DFT results

[HSEsol] trigonal Rb₃Sb₂Br₉ (space group P-3m1): calculated E_g^dir = 2.30 eV [measured: optical gap 2.48 eV (at an unstated temperature)]
[r2SCAN0] cubic Y2O3 (space group Ia-3): calculated E_g^dir = 6.77 eV [measured: band gap 5.6 eV (approximate value)]
[HLE17] monoclinic Cs₃Nb₂AsSe₁₁ (space group Cc), on the r2SCAN+rVV10 structure: calculated E_g^dir = 1.50 eV
[LC-ωPBE] orthorhombic BiO(IO₃) (space group Pca2₁), on the r2SCAN+rVV10 structure: calculated E_g^dir = 8.79 eV
[vdW-DF-cx] wurtzite CdSe (space group P6₃mc): calculated E_g^dir = 0.52 eV [measured: band gap 1.8 eV (0 K)]
[r2SCAN0] rhombohedral CsYTe₃O₈ (space group R-3), on the r2SCAN structure: calculated E_g^dir = 5.72 eV
[HSE06+D3] CdCl2-type MnCl₂ (remark: D3 may have made this false): calculated E_g^dir = 5.07 eV
[GLLB-SC] cotunnite-type SnCl2 (space group Pnma), on the r2SCAN+rVV10 structure: calculated E_g^dir = 5.11 eV [measured: band gap 3.9 eV (300 K, diffuse reflectance)]
[LAK] Cs3Bi2I6Cl3 (space group P-3m1), on the r2SCAN+rVV10 structure: calculated E_g^dir = 2.43 eV [measured: band gap 2.07 eV]
[HSEsol] monoclinic NiPS₃ (space group C2/m): calculated E_g^dir = 2.98 eV [measured: band gap 1.6 eV]
[r2SCAN-L] rock-salt KI: calculated E_g^dir = 4.40 eV [measured: band gap 6.17 eV]
[LAK] orthorhombic SiSe₂ (space group Ibam): calculated E_g^dir = 2.56 eV
[B3LYP] alpha-FeP4 (space group P21/c): calculated E_g^dir = 2.36 eV [measured: band gap 0.32 eV (monoclinic, 300 K, thermal gap, twice the resistivity activation energy, resistivity vs temperature)]
[PBE0] monoclinic K₂EuGeSe₅ (space group P2₁/c): calculated E_g^dir = 2.59 eV [measured: band gap 1.84 eV (monoclinic)]
[HSE06 hybrid DFT] zinc-blende MnS: calculated E_g^dir = 3.51 eV
[HSE06+D3] orthorhombic tantalum nickel sulfide Ta₂NiS₅ (space group Cmcm): calculated E_g^dir = 0.44 eV [measured: band gap 0.3 eV (single crystal, 15 K, electronic Raman scattering)]
[G₀W₀@PBE] cubic lithium hydride LiH (space group Fm-3m), on the r2SCAN structure: calculated E_g^dir = 5.01 eV
[HSE06+D3] rutile CoF₂ (remark: D3 may have made this false): calculated E_g^dir = 5.03 eV
[RPBE] schafarzikite (FeSb₂O₄): calculated E_g^dir = 0.44 eV
[revTPSS] cubic perovskite CsCaCl₃ (space group Pm-3m): calculated E_g^dir = 5.97 eV
[HSE06 hybrid DFT] Sm2O3 (space group C2/m) (remark: 4f levels left out): calculated E_g^dir = 5.40 eV [measured: Sm2O3 (B-form, C2/m): optical gap 5.04 eV (film, 298 K, UV absorption edge)]
[B3LYP] Cs2Cd3Te4 (space group Ibam): calculated E_g^dir = 2.59 eV [measured: band gap 2.45 eV (single crystal, direct, undoped)]
[r2SCANh] α-GeS, on the r2SCAN+rVV10 structure: calculated E_g^dir = 1.77 eV [measured: smallest direct gap 1.6 eV (single crystal, room-temperature absorption)]
[B3LYP] zircon-type LuVO₄, on the r2SCAN structure: calculated E_g^dir = 4.76 eV [measured: band gap 3.8 eV (single crystal)]